Computed values

manganese metagermanate (MnGeO3) (Pm-3m, no. 221) / r2SCAN / volume 10 Å3/atom; vs experimental value: MnGeO3 (Pbca): volume = 12.20 Å³/atom (diffraction)
CaNiRu (Imma, no. 74) / r2SCAN / volume 17 Å3/atom